[HSE06] Rb2AgNbO4 (I-42m), on the lattice of Rb2KNbO4: theoretical smallest direct gap = 3.568 eV
[r²SCAN+rVV10] PbCO3 (Pmmn), at 8 GPa: theoretical smallest direct gap = 4.465 eV [lab value: PbCO3 (Pnma) at ambient pressure: band gap = 4.4 eV]
[r2SCAN] rhombohedral O6 Sc1 Y3 (R3, rhombohedral), ε_[0001] = +0.8%, uniaxial: theoretical smallest direct gap = 5.289 eV
[CAM-B3LYP] Cu6PbWS8 (F-43m), on the lattice of Cu6PbWSe8: theoretical smallest direct gap = 2.740 eV
[r2SCAN] monoclinic Cd2 Ge3 O8 (C2/m, monoclinic), ε_[100] = -1.2%, uniaxial: theoretical smallest direct gap = 2.463 eV
[B1WC] monoclinic C2H5O3Re (P21/c, monoclinic), at 3 GPa: theoretical smallest direct gap = 4.870 eV
[evGW@r²SCAN] rhombohedral Co1 P4 Rh3 S4 (R3, rhombohedral): theoretical smallest direct gap = 2.329 eV
[GW (G0W0@r²SCAN)] trigonal magnesium metavanadate (P-31m, trigonal): theoretical smallest direct gap = 2.877 eV
[HSE06] rhombohedral Ba2 Nb1 O6 Tl1 (R-3, rhombohedral): theoretical smallest direct gap = 3.961 eV, energy relative to the I4/m structure = 0.11 meV/atom
[HSE12s] orthorhombic ordered Mg0.5Zn0.5Na2SiSe4 (Amm2, orthorhombic): theoretical smallest direct gap = 2.227 eV
[HSE06] Sc2InAl2N5 (P-1): theoretical smallest direct gap = 3.306 eV
[LDA] rhombohedral Ag1 C2 K1 N2 (R-3m, rhombohedral), ε_[1-100] = -3%, uniaxial: theoretical smallest direct gap = 3.297 eV
[r²SCAN+D3(BJ)] C3H5NS2 (P-1), at 6 GPa: theoretical smallest direct gap = 2.552 eV
[PBEsol] tetragonal ordered W0.75Mo0.25O3 (I4mm, tetragonal): theoretical smallest direct gap = 0.345 eV
[GW (G0W0@HSE06)] triclinic O11 Sc2 Si4 (P-1, triclinic), ε_[100] = -1.6%, uniaxial: theoretical smallest direct gap = 7.651 eV
[r2SCAN] triclinic F2 O2 Pd1 (P-1, triclinic), +2.4% biaxial strain in (100), no Poisson relaxation: theoretical smallest direct gap = 1.192 eV
[rev-vdW-DF2] rhombohedral ditin trisulfide (R-3, rhombohedral): theoretical smallest direct gap = 0.680 eV
[HSE06] SnO (I4/m), -1.2% biaxial strain in the (100) plane: theoretical smallest direct gap = 1.657 eV [lab value: unstrained SnO (P4/nmm): smallest direct gap = 2.27 eV]
[r2SCAN] orthorhombic Pb1 Se3 Zr1 (Amm2, orthorhombic): theoretical smallest direct gap = 1.222 eV
[PBE0] tetragonal O6 Pb1 Sr1 Ti2 (P4/mmm, tetragonal): theoretical smallest direct gap = 4.144 eV
[LDA] monoclinic ordered Sn0.5Ge0.5S0.5Te0.5 (Pm, monoclinic), ε_[010] = +1.5%, uniaxial: theoretical smallest direct gap = 0.586 eV
[LDA] PbMgZn2Te4 (P3m1): theoretical smallest direct gap = 1.337 eV
[HSE06] monoclinic O8 Si1 Sn2 Zn2 (C2/m, monoclinic): theoretical smallest direct gap = 3.429 eV
[PBEsol0] Zn5In2S8 (I-4m2): theoretical smallest direct gap = 3.177 eV [lab value: Zn5In2S8 (P3m1): band gap = 2.88 eV (powder, diffuse reflectance)]
[mBJ+SOC] trigonal barium titanium oxide (P3m1, trigonal): theoretical smallest direct gap = 2.872 eV [lab value: BaTiO3 (P4mm): smallest direct gap = 3.05 eV (298 K, optical absorption)]
[M06-SX] β-tin(II) selenide, +3% biaxial strain in (001), no Poisson relaxation: theoretical smallest direct gap = 1.105 eV [lab value: unstrained SnSe (orthorhombic (GeS-type, Pnma)): smallest direct gap = 1.07 eV (single crystal, 20 K, photoreflectance)]
[r²SCAN+D3(BJ)] rhombohedral S2 Sc2 Se1 (R-3m, rhombohedral): theoretical smallest direct gap = 2.571 eV
[HSE06+D3] Sb2AsS2 (C2/m): theoretical smallest direct gap = 0.824 eV
[HSE06] rhombohedral As4 Ga3 In4 Sb3 (R3m, rhombohedral), at 2 GPa: theoretical smallest direct gap = 0.613 eV
[HSE06@PBE] tetragonal La1 Na1 O6 Sn2 (P4/mmm, tetragonal): theoretical smallest direct gap = 3.957 eV
[r2SCAN] monoclinic Be3 Ge4 Mg1 P8 (C2, monoclinic), -1.5% (001) biaxial strain: theoretical smallest direct gap = 1.208 eV
[rev-vdW-DF2] monoclinic ordered Sr0.5Ca0.5As2O4 (Cm, monoclinic): theoretical smallest direct gap = 3.405 eV